Computed values

Calculations on O substituting for N (6-fold site) in Ca3NbN3 (Cmcm) (1 in 12) with HSE (remark: doubtful: the k-mesh, or the interpolation on it, may be too coarse) yield a theoretical largest gap near EF of 0.700 eV. With GGA-PBEsol, we obtain for neutral V_N in Al4NP2As (Pmm2, No. 25) (periodic cell with 32 atoms) (remark: doubtful: the moment doesn't fit the electron count, so bands are partly filled on this k-mesh) a theoretical largest gap near EF of 0.798 eV and a theoretical energy gap between occupied and unoccupied states of 0.000 eV. With GGA-PBEsol, we obtain for neutral V_O (next to 3 Mg and 1 Sn) in Mg2Sn2GeO8 (C2/m, No. 12) (periodic cell with 26 atoms) a theoretical largest gap near EF of 1.638 eV and a theoretical energy gap between occupied and unoccupied states of 1.638 eV. Calculations on Al_Sn in SnGeO2 (P4/nmm, No. 129) (1 out of 8) with r2SCAN+rVV10 yield a theoretical largest gap near EF of 0.457 eV and a theoretical energy gap between occupied and unoccupied states of 0.126 eV. Calculations on H_O (next to 1 Ti) in Ba3ZrTi2O9 (Amm2, No. 38) (1 out of 18) with N12-SX (remark: doubtful: a hybrid seldom loses a moment, so this one has probably kept a false state from its start) yield a theoretical largest gap near EF of 3.267 eV, a theoretical energy gap between occupied and unoccupied states of 0.000 eV, a total spin magnetic moment of the cell of 0.000 Bohr magnetons and a largest on-site spin moment of 0.071 Bohr magnetons. Calculations on neutral V_F (3-fold site) in K3SiF7 (P4/mbm, No. 127) (periodic cell with 44 atoms) with LDA yield a theoretical largest gap near EF of 3.740 eV and a theoretical energy gap between occupied and unoccupied states of 1.028 eV. Calculations on ScIn4AlN6 (P3m1) with LDA yield a theoretical largest gap near EF of 0.582 eV and a theoretical energy gap between occupied and unoccupied states of 0.582 eV. Calculations on neutral Al_Ga in ScGaAl2N4 (Cmmm, No. 65) (periodic cell with 32 atoms) with DD-RSH-CAM yield a theoretical largest gap near EF of 3.832 eV and a theoretical energy gap between occupied and unoccupied states of 3.832 eV. Experimentally, undoped AgInS2 (I-42d) has a band gap of 1.86 eV (300 K, polarized electroreflectance). With HISS, we obtain for Ti substituting for Ag in chalcopyrite AgInS2 (I-42d) (1 in 8) (remark: doubtful: the moment doesn't fit the electron count, so bands are partly filled on this k-mesh) a theoretical largest gap near EF of 1.166 eV, a theoretical energy gap between occupied and unoccupied states of 0.000 eV, a total spin magnetic moment of the cell of 2.25 Bohr magnetons and a largest on-site spin moment of 1.581 Bohr magnetons. When CaF2 (Fm-3m) is measured, the band gap is 12.1 eV. Calculations on calcium difluoride (P-62m, No. 189) with SOGGA yield a theoretical largest gap near EF of 6.943 eV and a theoretical energy gap between occupied and unoccupied states of 6.943 eV. Calculations on P_O (next to 3 Sc and 1 Zn) in ScZnGaO4 (R3m, No. 160) (1 out of 16) with optB86b-vdW+U (remark: doubtful) yield a theoretical largest gap near EF of 0.831 eV. Measurements on undoped InN (P63mc) find a band gap of 0.7 eV (photoluminescence). Calculations on Re_In in wurtzite indium mononitride (1 out of 24) with mTASK (remark: doubtful: the moment doesn't fit the electron count, so bands are partly filled on this k-mesh) yield a theoretical largest gap near EF of 0.500 eV and a theoretical energy gap between occupied and unoccupied states of 0.000 eV. In experiments on undoped InS (β, orthorhombic, Pnnm), the band gap is 2.07 eV (indirect). With HSE, we obtain for Rh_S in indium(II) sulfide (Pnnm, No. 58) (1 out of 16) a theoretical largest gap near EF of 1.603 eV and a theoretical energy gap between occupied and unoccupied states of 0.000 eV. Experimentally, undoped CaMoO4 (I41/a) has a band gap of 4.76 eV (single crystal, optical absorption edge). Calculations on Er_Mo in scheelite-type calcium molybdenum oxide (I41/a, No. 88) (1 out of 8) with HSE (remark: doubtful) yield a theoretical largest gap near EF of 1.445 eV. In the lab, undoped ZnS (phase not stated) shows a band gap of 3.68 eV (300 K). With HSE12, we obtain for Mg_Zn (site 5 of 8) in zinc monosulfide (P3m1, No. 156) (1 out of 24) a theoretical largest gap near EF of 3.736 eV and a theoretical energy gap between occupied and unoccupied states of 3.736 eV. With DD-r2SCANH, we obtain for Ga6P2As3Sb (Pmm2) a theoretical largest gap near EF of 1.180 eV and a theoretical energy gap between occupied and unoccupied states of 1.180 eV. Experimentally, undoped TeO2 (α, P41212) has an optical gap of 3.75 eV. Calculations on Au substituting for Te in α-TeO2 (P41212) (1 in 8) with HSE yield a theoretical largest gap near EF of 1.998 eV and a theoretical energy gap between occupied and unoccupied states of 0.000 eV. With r2SCAN+rVV10, we obtain for P substituting for O in MoOCl4 (I4) (1 in 4) a theoretical largest gap near EF of 0.487 eV. Calculations on Hg_Cd in Cu2CdO4 (I41/a, No. 88) (1 out of 4) with HISS+SOC yield a theoretical largest gap near EF of 2.430 eV and a theoretical energy gap between occupied and unoccupied states of 2.430 eV. With HSE, we obtain for NaBaIrH6 (F-43m) a theoretical largest gap near EF of 4.500 eV and a theoretical energy gap between occupied and unoccupied states of 4.500 eV. Calculations on Zn_Cd in CdAlSbTe (R3m, No. 160) (1 out of 7) with r²SCAN yield a theoretical largest gap near EF of 1.517 eV and a theoretical energy gap between occupied and unoccupied states of 1.517 eV. With DD-PBE0, we obtain for InGa3Al2N6 (P2, No. 3) a theoretical largest gap near EF of 3.135 eV and a theoretical energy gap between occupied and unoccupied states of 3.135 eV. With HSE, we obtain for neutral O_i in tetragonal barium tungsten oxide (periodic cell with 24 atoms) a theoretical largest gap near EF of 5.656 eV and a theoretical energy gap between occupied and unoccupied states of 5.656 eV. Calculations on lanthanum(III) tungstate (C2/c, No. 15) with TM yield a theoretical largest gap near EF of 3.907 eV and a theoretical energy gap between occupied and unoccupied states of 3.907 eV. With DD-r2SCANH, we obtain for Se_Po in Pb2Bi2S3Po2 (P-3m1, No. 164) (1 out of 8) a theoretical largest gap near EF of 0.647 eV and a theoretical energy gap between occupied and unoccupied states of 0.647 eV. With PBE0, we obtain for barium pyroselenite (C2/c, No. 15) a theoretical largest gap near EF of 5.112 eV and a theoretical energy gap between occupied and unoccupied states of 5.112 eV. When undoped CdSnP2 (I-42d) is measured, the band gap is 1.14 eV. With HSE, we obtain for Ca_Sn in cadmium tin diphosphide chalcopyrite (1 out of 10) a theoretical largest gap near EF of 1.124 eV and a theoretical energy gap between occupied and unoccupied states of 0.000 eV. With r²SCAN, we obtain for Si_P in a sheet of CrPO5 (1 out of 4) a theoretical largest gap near EF of 1.666 eV and a theoretical energy gap between occupied and unoccupied states of 0.000 eV. Calculations on neutral V_K in RbKLi2Se2 (P4mm, No. 99) (periodic cell with 48 atoms) with TASK yield a theoretical largest gap near EF of 5.344 eV and a theoretical energy gap between occupied and unoccupied states of 0.000 eV. Calculations on a neutral H interstitial in PbSn4Se5 (C2/m) (30-atom cell) with HSE yield a theoretical largest gap near EF of 0.232 eV and a theoretical energy gap between occupied and unoccupied states of 0.000 eV. Calculations on Se substituting for S in Y2CuS2Te2O14 (P-1) (1 in 6) with HISS (remark: doubtful) yield a theoretical largest gap near EF of 5.186 eV. As measured, BaSnO3 (perovskite, Pm-3m) has a band gap of 3.1 eV. Calculations on barium metastannate (Imma, No. 74) with HSE (remark: doubtful) yield a theoretical largest gap near EF of 2.602 eV and a theoretical energy gap between occupied and unoccupied states of 2.602 eV.